Simulation summary

Q: What does HSE06 give for a (110)-oriented surface of tetragonal Sc<sub>4</sub>AsSe<sub>4</sub> [I4/m] (12.0 Å thick film)?
A: The N(E) within ~0.2 eV of E<sub>F</sub> is 0.232 states/eV per atom.

Q: What does HSE06 give for a Ba<sub>Sr</sub> center (14-fold site) in rhombohedral Sr<sub>3</sub>Ag<sub>2</sub> [R-3] (11.1% Ba doping)?
A: The N(E) within ~0.4 eV of E<sub>F</sub> is 0.662 states/eV per atom.

Q: What does rev-vdW-DF2 give for a (100)-oriented surface of monoclinic Ni<sub>3</sub>GeSi<sub>2</sub> [P2<sub>1</sub>/m] (11.4 Å thick film)?
A: The N(E) within ~0.2 eV of E<sub>F</sub> is 0.364 states/eV per atom.

Task: estimate the HSE06 result for Zn substituting for Si in Ir3Si [I4/mcm] (1 in 8).
Answer: N(E) within ~0.4 eV of E<sub>F</sub> 0.421 states/eV per atom

Q: What does LDA give for a V<sub>Sn</sub><sup>0</sup> center (next to 3 C and 1 Si) in rhombohedral Sn<sub>2</sub>Si<sub>7</sub>C [R3m] (40-site supercell)?
A: The N(E) within ~0.4 eV of E<sub>F</sub> is 0.180 states/eV per atom.

Task: estimate the PBEsol result for a Zr<sub>Ti</sub> center (14-fold site) in trigonal ordered Hf<sub>0.5</sub>Ti<sub>1.5</sub>Al [P-3m1] (11.1% Zr doping).
Answer: N(E) within ~0.4 eV of E<sub>F</sub> 0.974 states/eV per atom

Q: What does HSE06 give for a Mg<sub>i</sub><sup>0</sup> center in monoclinic MgCd<sub>5</sub>Te<sub>6</sub> [P2] (24-site supercell)?
A: The calculated largest gap near E<sub>F</sub> is 1.521 eV and the calculated highest occupied to lowest unoccupied eigenvalue gap is 0.000 eV.

Q: What does PET-OMAD-S (machine-learned potential) give for a Hf<sub>Ca</sub> center in tetragonal CaLaPd<sub>5</sub>P<sub>2</sub> [P4/mmm] (1 of 4 replaced)?
A: The substitution energy E<sub>sub</sub> is -0.85 eV.

Task: estimate the r2SCAN+SOC result for a neutral Pd vacancy (14-fold site) in Sc2Pd3Sn2 [R3m] (28-atom cell, from the pure elements) (remark: doubtful: it includes the strain energy of another functional's geometry).
Answer: ΔE<sub>f</sub> 0.85 eV

Task: estimate the TASK result for a Se<sub>Cl</sub> center (site 1 of 2) in rhombohedral CsK<sub>2</sub>InCl<sub>6</sub> [R3] (1 of 18 replaced).
Answer: net spin magnetization integrated over the cell 1 Bohr magnetons and maximum local spin moment 0.579 Bohr magnetons

Task: estimate the PBEsol result for a neutral As vacancy in SrCr2As2 [I4/mmm] (25-atom cell, from the pure elements) (remark: not the ground state; doubtful).
Answer: ΔE<sub>f</sub> 2.83 eV

When NbSn2 (Fddd) is measured, the volume is 22.12 Å³/atom (diffraction).
Task: estimate the PBEsol result for tetragonal NbSn<sub>2</sub> [I4/mmm].
Answer: volume 20.3 Å³/atom

Q: What does HISS give for a V<sub>Bi</sub><sup>0</sup> center in tetragonal Mg<sub>8</sub>Bi [I4/mmm] (72-site supercell)?
A: The N(E) within ~0.4 eV of E<sub>F</sub> is 0.349 states/eV per atom.

Q: What does r2SCAN give for the (11-20) surface of ZrTiNb2N4 [P3m1] (4.5 Å film)?
A: The work function Φ is 3.79 eV.

Task: estimate the r2SCAN result for the (110) surface of LaAuIn [Pnma] (8.1 Å film).
Answer: mean NN distance 2.894 Å, slab thickness d between the centres of the outermost atoms 6.965 Å and minimum distance between any two atoms 2.719 Å

Q: What does HSE12s give for monoclinic PdSnS<sub>4</sub> [P2/m]?
A: The calculated lowest direct bandgap is 1.589 eV.